First-principles data

| Formula | Symmetry | System | Functional | Calculated band gap Eg [eV] | observed |
|---|---|---|---|---|---|
| Ta₅Nb₅Si₆ | I4̄, #82 | +0.8% isotropic strain within the (001) plane | AM05 | 0.0 | - |
| LiTi₈O₁₃ | R3̄, #148 | - | DFT (PBEsol) | 0.0 | - |
| Ti₆InSb | P6̄m2, #187 | under an applied pressure of 7.5 GPa | SCAN | 0.0 | - |
| Ga₄Te₃Se | P3m1, #156 | +3% strain applied along the [0001] axis | HSE06@PBE | 1.1 | - |
| Mg₄SeTe₃ | Pm, #6 | - | HSE06@PBE | 2.9 | - |
| Ag2CuClBr2 | P3m1 | - | hybrid DFT (HSE06) | 1.7 | - |
| InI | Cmcm | at 1.5 GPa | HSE06@PBE | 1.3 | - |
| NiMo₂ | P3̄m1, #164 | - | DFT (PBEsol) | 0.0 | - |
| TaZrTi₂N₄ | C2/m, #12 | - | DFT (PBEsol) | 0.0 | - |
| ScTlS2 | P63/mmc | +1% biaxial strain in the (10-10) plane | hybrid DFT (HSE06) | 1.4 | unstrained ScTlS2 (P63/mmc): band gap 1.51 eV (optical) |
| AlBN₂ | Cmm2, #35 | - | optB88-vdW | 2.5 | - |
| SnGe | R3m, #160 | ε_biax = +1.5% in the (0001) plane, all other strains zero | DFT (PBEsol) | 0.0 | - |
| BaMnO3 | R3m | - | mBJ | 2.8 | - |
| Mg₄ZnO₅ | I4/mmm, #139 | - | DFT (r2SCAN) | 3.3 | - |
| Sn6C5Ge | P31m | - | hybrid DFT (HSE06) | 0.9 | - |
| CoNi₂B₃ | Amm2, #38 | - | DFT (LDA) | 0.0 | - |
| LaPd₃B | Pm3̄m, #221 | - | DFT (PBE) | 0.0 | - |
| GeBrI | P3m1, #156 | fixed SnBrI cell | DFT (LDA) | 1.7 | - |
| cubic perovskite CsCdF3 | Pm-3m | +2% biaxial strain in the (001) plane | GW (G0W0@PBE) | 5.9 | - |
| TlAlF₄ | P4/mmm, #123 | +3% [001] uniaxial strain, lateral dimensions fixed | RPBE | 4.2 | - |
| In₂GaAlS₆ | P6̄m2, #187 | under an applied pressure of 1 GPa | HSE06@PBE | 1.4 | - |
| K₂Li₃GaO₄ | P2₁/c, #14 | - | DFT (PBE) | 3.5 | - |
| WTeMoO₉ | P3̄m1, #164 | P3̄m1 ordering, 0% unlike pairs | hybrid DFT (HSE06) | 2.3 | - |
| InGa₂BN₄ | P3m1, #156 | under an applied pressure of 4 GPa | LAK | 1.6 | - |